* CrP2 in Cmc21: PBEsol, quasi-harmonic to first order orientationally averaged linear TEC α at T = 300 K (GGA-PBEsol) 6.8 ×10⁻⁶ K⁻¹, average αL (PBEsol, 300–1000 K) 8.0 ×10⁻⁶ K⁻¹, PBEsol Grüneisen parameter γ at 300 K 1.34, PBEsol thermal pressure coefficient at 300 K 3.61 MPa/K
* beta-GaS in P63/mmc: r2SCAN+rVV10 static k value 8.0 [lab value: static permittivity = 8.63 (average over crystal directions)]
* INS2Ti2 in P21/m: optB86b-vdW magnetization M 0.00 μB/atom
* Pb2S4SbTl in Cm: r2SCAN meta-GGA electron band mass 0.40 m₀
* Hf2KO6Sm in Pmn21: r2SCAN meta-GGA static k value 23.1
* NbO5P in C2/c: r2SCAN meta-GGA magnetization M 0.00 μB/atom
* AgCsRb3Sb in Cmcm: HSE06 hybrid DFT calculated bandgap 0.82 eV
* InMg2Zn in P4/mmm: DFT (PBEsol) calculated bandgap 0.00 eV
* KLa2O12RbTi4 in Amm2: r2SCAN meta-GGA E_f -3.33 eV atom⁻¹
* BiO3Rh in R3m: r2SCAN meta-GGA mean atomic volume 13.1 Å³ per atom
* BaO15Sn4Ta4 in Cm, gap: G0W0, wavelength: 285, thickness: 500: r2SCAN with independent particles and G0W0's gap, at long wavelengths long-wavelength refractive index (IPA) 2.15, IPA birefringence Δn(0) in the static limit 0.122
* CFOTi2 in P3m1: r2SCAN+rVV10 mean atomic volume 10.9 Å³ per atom
* NbRu3B in Pm-3m: r2SCAN meta-GGA ρ_calc 10.19 g cm⁻³, energy above the lowest-energy combination of other phases 98 meV atom⁻¹, cohesion energy 6.60 eV atom⁻¹, total density of states (TDOS) at EF 0.28 per eV per atom
* TlI-type SSn: a calculation of effective masses (r2SCAN on HSE06's structure, without spin-orbit coupling) average hole effective mass 0.15 m₀, DOS effective mass of electrons mde 0.38 m₀, smallest principal value of the conduction-band effective mass tensor 0.11 m₀, heaviest principal electron mass 0.77 m₀, CB to CB+1 separation ΔE at the CBM k-point 3.37 eV, m*_DOS,h 0.33 m₀ [lab value: SSn (orthorhombic, Pnma): hole mass = 0.95 m_e (density-of-states), electron mass = 0.45 m_e (density-of-states)]
* AuHSiY in P-3m1: DFT (PBEsol) room-temperature resistivity 35.2 μΩ-cm
* Br3CaISr in P21/c: r2SCAN meta-GGA ε∞ 3.47
* SrFeP in P4/nmm: r2SCAN+rVV10 E_f -0.73 eV atom⁻¹
* monoclinic InSe: r2SCAN+rVV10 with independent particles and r2SCAN+rVV10's gap high-frequency dielectric constant ε∞ in the independent-particle approximation 10.30, difference in optical absorption threshold between polarizations 0.32 eV [lab value: InSe (layered, R3m): electronic permittivity = 7.34 (in the basal plane, reflectivity)]
* AgBi2S3Br in P21/m: r2SCAN+rVV10 lowest zone-centre optical mode frequency 25 cm^-1, max. Gamma-point phonon frequency (incl. LO/TO splitting) 280 cm^-1
* delafossite CuAlO2 in R-3m: r2SCAN meta-GGA ρ_calc 5.14 g cm⁻³, energy above the lowest-energy combination of other phases -30 meV atom⁻¹, cohesion energy 5.58 eV atom⁻¹ [lab value: density = 5.06 g/cm³ (delafossite)]
* Ni2CoWO6 in R3: r2SCAN meta-GGA mean atomic volume 10.2 Å³ per atom
* Al3Li2 in Fdd2: a learned potential, on a structure that the potential relaxed and DFT didn't mean atomic volume of the structure optimised with a machine-learned potential and not with DFT 16.34 Å³ per atom, MLIP formation energy (MLIP-relaxed structure, no DFT relaxation) -0.034 eV atom⁻¹, ML-potential decomposition energy (negative if stable, structure relaxed by the potential and not by DFT) 130 meV atom⁻¹
* Mg3SrTl in I4mm: r2SCAN meta-GGA mean atomic volume 28.9 Å³ per atom
* AgCuLu2Te4 in P3m1: r2SCAN+rVV10 magnetization M 0.00 μB/atom
* Ru3Sb2Ti2 in R3m, temperature: 300: Boltzmann equation in PET-OMAD, on a structure that the potential relaxed and DFT didn't directionally averaged lattice contribution to the thermal conductivity at 300 K (MLFF + BTE) 9.46 W/m-K, phonon thermal conductivity in the direction of highest conductivity at 300 K from Boltzmann transport calculations with an ML potential 10.22 W/m-K, smallest principal value of the MLIP-based BTE lattice thermal conductivity tensor at 300 K 7.96 W/m-K, highest-to-lowest directional ratio of lattice thermal conductivity κl at 300 K obtained by solving the BTE with a machine learning potential (MLP) 1.28, MLIP-BTE average κ_lat at 300 K with no isotope scattering 9.83 W/m-K, average phonon linewidth-to-frequency ratio at 300 K from the Boltzmann transport equation with a machine-learned interatomic potential 0.5 %
* Be2F6Mg in C2: r2SCAN meta-GGA ρ_calc 1.68 g cm⁻³, cohesion energy 5.14 eV atom⁻¹
* IrRhSc2 in Fm-3m: DFT (PBEsol) ρ_calc 9.87 g cm⁻³, total density of states (TDOS) at EF 0.28 per eV per atom
* Au3Te4V in P-43m: HSE06 hybrid DFT calculated smallest direct band-gap energy Eg,dir 1.24 eV
* KSrAs in Pnma: r2SCAN+rVV10 energy above the lowest-energy combination of other phases -52 meV atom⁻¹
* RbVCl6 in R-3: r2SCAN, of the electrons alone Δn 0.092, refractive index (RI) 2.296
* Br2CdSb2 in P-3m1: r2SCAN meta-GGA calculated Kane energy at the minimum direct band gap 2.58 eV, calculated optical absorption edge minus bandgap 0.42 eV
* Mg2PdSr in Cmcm: r2SCAN meta-GGA calculated bandgap 0.00 eV